DFT results

| Crystal | Symmetry | Case | Method | Remark | Result | measured |
|---|---|---|---|---|---|---|
| In2Cu3Ag3 | #25 | uniaxial [100] strain of +1% | PBEsol | - | volume 16.5 Å³/atom | - |
| HfZrO4 | P-4m2 | -1.5% biaxial strain in the (001) plane, other dimensions held | PBE | - | mean distance to the nearest neighbour 2.059 Å; shortest distance from O to its first shell of neighbours 2.053 Å; longest distance from O to its first shell of neighbours 2.064 Å | - |
| Hf2ZrNbO8 | Pmm2 | - | PBEsol | - | formation energy -3.32 eV/atom | - |
| NbW3 | Cmmm | - | PBE | - | density of states within about 0.2 eV of the Fermi level 0.407 states/eV per atom; mean Fermi velocity 7.491 10⁵ m/s | - |
| HfSiO4 | #109 | at 5 GPa | r²SCAN | - | change in volume -1.996 % | - |
| Ge3C2S2 | #143 | +3% (0001) biaxial strain, out-of-plane dimension fixed | r²SCAN | - | energy relative to the unstrained cell 3.628 meV/atom; mean in-plane stress, positive in tension 0.966 GPa | - |
| Si5C4Ge | #160 | - | r2SCAN+rVV10 | doubtful: the cells may differ in a second way, such as a distortion that only some of them made, so their differences needn't come from the stated change | lattice constant c 47.83 Å; density 3.396 g/cm³ | - |
| B2 CoFe | Pm-3m | - | r2SCAN+rVV10 | - | density of states within about 0.2 eV of the Fermi level 0.364 states/eV per atom; mean Fermi velocity 5.715 10⁵ m/s; spin polarisation near the Fermi level -24.11 %; largest spin moment on one atom 3.041 μB | ordered moment 2.9 μB (for Fe) |
| Sn3VS8 | - | atomically thin sheet, biaxially strained in plane by +3% | rSCAN | - | computed band gap 0.00 eV | - |
| PbSr2O4 | #55 | uniaxial [100] strain of +1.5% | PET-OMat-S (machine-learned potential) | - | energy relative to the unstrained cell 1.534 meV/atom; uniaxial stress, positive in tension 1.979 GPa | - |
| SnTl2Cr5 | #22 | - | PBE | - | formation energy 0.54 eV/atom | - |
| CaF2-type NiSi2 | - | - | PBE | - | density of states within about 0.2 eV of the Fermi level 0.303 states/eV per atom; mean Fermi velocity 6.880 10⁵ m/s | - |
| VWHf2O8 | #65 | +2% (100) biaxial strain, out-of-plane dimension fixed | LDA | - | density of states within about 0.4 eV of the Fermi level 0.514 states/eV per atom; spin polarisation near the Fermi level 48.11 %; largest spin moment on one atom 2.331 μB | - |
| W2ZrHfP4 | #25 | under biaxial strain of -2.25% in the (010) plane | SCAN | doubtful | density of states within about 0.2 eV of the Fermi level 0.113 states/eV per atom | - |
| BrF3 | #36 | uniaxial [001] strain of +3% | r2SCAN+D3(BJ) | doubtful | volume 15.1 Å³/atom | unstrained BrF3 (Cmc21): volume 16.07 Å³/atom (diffraction) |
| Ge2BiSbS5 | R3m | - | rev-vdW-DF2 | - | formation energy -0.35 eV/atom | - |